compound; space group; case; theory; remark; calculated band-gap energy [eV]; experimental value
tetragonal Ti₂RhPtCuAgAl₂; I4̄, tetragonal; -; HISS+SOC; -; 0.00; -
MoAl; Fd-3m; (001) surface, 6.2 Å film; TM; -; 0.00; -
monoclinic CrPd₃Au; C2/c, monoclinic; -; HSE06; not the ground state; 0.00; -
SrLa5Ag6; -; (010) film, about 8 Å thick ({110} on the underlying cubic axes), with Mg for the outermost Ag; vdW-DF-cx; -; 0.00; -
trigonal RbNiInCl₆; P312, trigonal; -; HSE06; -; 4.63; -
hexagonal BaGa; P6₃/mmc, hexagonal; (112̄0) facet, film thickness 11.2 Å; HSE06; -; 0.00; -
NbTe3; Cmcm; sheet, 1 layer; HSE06+D3(BJ); -; 0.00; -
cubic HfTaRu₂; Fm3̄m, cubic; -; HSE06; -; 0.00; -
SrCaSO; I41md; -; PBE0; -; 4.49; -
tetragonal Pb₂SeTe; I4₁/amd, tetragonal; -; HISS; -; 0.91; PbSe0.5Te0.5 (alloy, Fm-3m): band gap = 0.3 eV (300 K, optical gap)
monoclinic Ca₂Ge₃O₈; C2/m, monoclinic; -; HISS; -; 6.12; -
monoclinic Li₃Ba₂TaN₄; C2/c, monoclinic; -; GW (G0W0 from PBEsol); -; 3.23; -
rhombohedral MgHgS₂; R3̄m, rhombohedral; (112̄0) facet, film thickness 5.9 Å; WC; -; 1.74; -
trigonal YScCu₂O₄; P3̄m1, trigonal; (112̄0) facet, film thickness 5.0 Å; HSE06; -; 3.18; -
VCo3; Pm-3m; (111) surface, 4.0 Å film; GGA-PBEsol; doubtful; 0.00; -
trigonal MgZn₅Se₄Te₂; P31m, trigonal; -; TM; -; 1.49; -
RbAu3Si; R3m; (11-20) surface, 6.8 Å film; TASK; -; 0.34; -
ZrTiCoPd; -; (110)-cut slab, ~8 Å thick, indexed on the ordered crystal's axes, outermost Co replaced by Ir; HSE06; -; 0.00; -
orthorhombic TiPdSi; Pnma, orthorhombic; (110) facet, film thickness 6.4 Å; r2SCAN+D3(BJ); -; 0.00; -
monoclinic YInSe₃; P2₁/m, monoclinic; (010) facet, film thickness 14.5 Å; HSE06; doubtful: the cells may differ in a second way, such as a distortion that only some of them made, so their differences needn't come from the stated change; 2.58; -
hexagonal Sr₃MnN₃; P6₃/m, hexagonal; (0001) facet, film thickness 10.4 Å; PBEsol+DMFT; -; 0.00; -
CsK₂Au₂; -; (100)-cut slab, approximately 10 Å thick, indexed in the unit cell of the ordered structure; HSE06; -; 0.00; -
rhombohedral Ga₄AlPSb₄; R3m, rhombohedral; -; r2SCAN+SOC; -; 0.00; -
Ti4CuAl3; R3m; (11-20) surface, 5.7 Å film; HSE06; -; 0.00; -
hexagonal BaAuO₂; P6₃/mmc, hexagonal; -; HSE06; doubtful: a missing or small moment may come from starting with too little spin, or none; 0.00; -
rhombohedral Ca₂BiSb; R3m, rhombohedral; (112̄0) facet, film thickness 9.8 Å; HSE06; -; 0.24; -
trigonal BaRhO₆I; P312, trigonal; (112̄0) facet, film thickness 5.2 Å; r²SCAN; -; 1.15; -
HfVS2Te2; P2/m; -; r²SCAN; -; 0.00; -
tetragonal IrNiCu₂; P4mm, tetragonal; (110) facet, film thickness 3.7 Å; r²SCAN; -; 0.00; -
hexagonal CoAl₃; P6₃/mmc, hexagonal; (0001) facet, film thickness 15.0 Å; rVV10; -; 0.00; -
hexagonal Hf₂Mn₃Ga; P6₃/mmc, hexagonal; (101̄0) facet, film thickness 4.2 Å; PBEsol+DMFT; -; 0.00; -
orthorhombic Ag₂HgGeS₂Te₂; Fmm2, orthorhombic; (110) facet, film thickness 9.0 Å; LDA; doubtful: the cells may differ in a second way, such as a distortion that only some of them made, so their differences needn't come from the stated change; 1.00; -